Calculated properties

Crystal & Space group & Case & Method & Remark & Result & expt. \\
\hline
YbMg2 & P63/mmc & - & r2SCAN meta-GGA & - & average volume per atom 27.6 Å³ per atom & volume 28.33 Å³/atom (diffraction) \\
AlMoWNi & F$\bar{4}$3m, #216 & - & DFT (PBE) & without LO-TO splitting & highest-frequency Γ mode without LO–TO splitting 293 cm⁻¹ & - \\
Hf$_2$BiLiO$_6$ & Fm$\bar{3}$m, #225 & - & MACE-MPA-0 (machine-learned potential) & - & average volume per atom 13.8 Å³ per atom & - \\
Zr$_5$C$_2$N$_3$ & C2/m, #12 & - & r2SCAN meta-GGA & - & average volume per atom 12.5 Å³ per atom & - \\
Nb$_2$Ru$_3$N$_5$ & R$\bar{3}$m, #166 & fixed Ti$_3$Nb$_2$N$_5$ cell & r2SCAN meta-GGA & - & density of electronic states g(E) within roughly 0.2 eV on either side of the Fermi level 0.401 states/eV per atom; spin polarization near E$_F$ -24.43 %; largest on-site spin moment 1.349 Bohr magnetons & - \\
W$_3$S$_5$Se & - & 2D form & r2SCAN meta-GGA & doubtful & ionization energy 5.66 eV & - \\
FeLaCa$_2$O$_6$ & R$\bar{3}$, #148 & fixed Sr$_2$LaFeO$_6$ cell & PBEsol+U & - & net magnetic moment μ 0.30 Bohr magnetons per atom & - \\
GaCrF$_5$ & Immm, #71 & - & MACE-MPA-0 (machine-learned potential) & - & lowest ω$_{opt}$(Γ) (< 0 if imaginary) -85.17 cm⁻¹ & - \\
ZnGeN2 & R3m & - & PET-OMat-S (machine-learned potential) & - & lowest ω$_{opt}$(Γ) (< 0 if imaginary) 122.5 cm⁻¹ & - \\
ordered PbSe$_{0.25}$Te$_{0.75}$ & C2/m, #12 & - & DFT (PBEsol) & - & average volume per atom 31.9 Å³ per atom & - \\
ordered Sn$_{0.5}$Ge$_{0.5}$O & Cmc2$_1$, #36 & pressurized to 4.5 GPa & optB88-vdW & - & average volume per atom 15.3 Å³ per atom & - \\
epsilon-ZrH$_2$ & - & pressurized to 8 GPa & DFT (PBEsol) & - & cell parameter a 3.483 Å; lattice constant c 4.189 Å; D$_{calc}$ 6.096 g/cm3; ⟨d$_{NN}$⟩ 2.032 Å; shortest center-to-vertex distance in the Zr coordination polyhedron 2.032 Å; longest Zr bond length in the first coordination shell 2.032 Å & ZrH2 (I4/mmm) at ambient pressure: a = 3.506, c = 4.455 Å (diffraction), density 5.6 g/cm³ (298 K) \\
Cd4S3Se & P3m1 & - & DFT (PBEsol) & doubtful & relative permittivity ε$_r$ (electronic contribution, averaged over directions) 7.078; zero-frequency electronic refractive index (directional average) 2.660 & CdSe0.25S0.75 (alloy, P63mc): refractive index 2.32 (film, transmission) \\
HgCdSSe & P3m1, #156 & +2% (0001) biaxial strain, out-of-plane dimension fixed & Stillinger-Weber (force field) & - & strain-induced change in total energy 8.623 meV/atom; average in-plane stress (tensile positive) 2.521 GPa & - \\
hcp Fe & P63/mmc & -1.5% uniaxial strain along [11-20] & EAM (force field) & without LO-TO splitting & highest-frequency Γ mode without LO–TO splitting 261 cm⁻¹ & - \\
Ge5SSe2Te2 & Imm2 & - & DFT (PBEsol) & - & calculated E$_{gap}$ 0.00 eV & - \\
NaSr2SiI & P4mm & - & DFT (PBEsol) & - & cell parameter a 6.077 Å; lattice constant c 5.688 Å; D$_{calc}$ 2.792 g/cm3; ⟨d$_{NN}$⟩ 3.018 Å; shortest center-to-vertex distance in the Sr coordination polyhedron 3.060 Å; longest Sr bond length in the first coordination shell 3.413 Å & - \\
InGaAlN3 & Cm & - & DFT (PBEsol) & - & lowest ω$_{opt}$(Γ) (< 0 if imaginary) 135.0 cm⁻¹ & - \\
MoTi & Cmmm, #65 & uniaxial strain ∥ [010]: -2.4% & SevenNet-l3i5 (machine-learned potential) & - & strain-induced change in total energy 3.803 meV/atom; axial stress under uniaxial loading (tensile positive) -3.077 GPa & - \\
cubic TiS2 & Fd-3m & +1.5% biaxial strain in the (001) plane & DFT (PBEsol) & - & strain-induced change in total energy 1.568 meV/atom; average in-plane stress (tensile positive) 1.207 GPa & - \\
TaTi3Si3Ge & Pm & - & DFT (PBEsol) & - & density of electronic states g(E) within roughly 0.2 eV on either side of the Fermi level 0.469 states/eV per atom & - \\
Al$_2$Ga$_3$InN$_6$ & Cm, #8 & - & DFT (PBEsol) & - & ΔE$_f$ -0.79 eV/atom & - \\
TiHfSr$_2$O$_6$ & Amm2, #38 & +3% equibiaxial strain in (100) & DFT (PBE) & - & longest Sr bond length in the first coordination shell 3.439 Å; out-of-plane strain ε$_⊥$ for the (100) orientation -1.706 % & - \\
LaLuAl2O6 & R32 & +2.4% biaxial strain in the (0001) plane & PET-MAD-S 1.6 (machine-learned potential) & - & strain-induced change in total energy 16.89 meV/atom; average in-plane stress (tensile positive) 10.45 GPa & - \\
Ag & - & - & WC & - & average volume per atom 16.8 Å³ per atom & volume 17.05 Å³/atom (293 K, diffraction) \\
ordered Si$_{0.5}$Sn$_{0.5}$ & R$\bar{3}$m, #166 & - & DFT (PBE) & - & cell parameter a 4.233 Å; lattice constant c 42.66 Å; D$_{calc}$ 4.419 g/cm3; ⟨d$_{NN}$⟩ 2.568 Å; minimum distance from Sn to any other atom 2.623 Å & - \\
TiMgO$_3$ & P4mm, #99 & - & DFT-LDA & - & cell parameter a 3.657 Å; lattice constant c 4.368 Å; D$_{calc}$ 3.415 g/cm3; ⟨d$_{NN}$⟩ 1.861 Å; shortest center-to-vertex distance in the Ti coordination polyhedron 1.717 Å; longest Ti bond length in the first coordination shell 1.717 Å & TiMgO3 (R-3): density 3.91 g/cm³ (298 K) \\
ZrN & P6$_3$/mmc, #194 & uniaxial strain ∥ [11$\bar{2}$0]: +0.75% & DFT-LDA & doubtful & Fermi velocity averaged over the Fermi surface 4.755 10⁵ m/s & - \\
FeV$_3$ScO$_8$ & Cmc2$_1$, #36 & - & PBE+U & - & average volume per atom 11.5 Å³ per atom & - \\
ordered CuCl$_{0.5}$Br$_{0.5}$ & Amm2, #38 & - & DFT (PBEsol) & - & average volume per atom 17.0 Å³ per atom & - \\
NbS2 & - & sheet & DFT (PBEsol) & - & lowest ω$_{opt}$(Γ) (< 0 if imaginary) 215.6 cm⁻¹ & - \\
CaCl$_2$ & - & 2D form & DFT (PBE) & - & ΔE$_f$ -2.43 eV/atom & - \\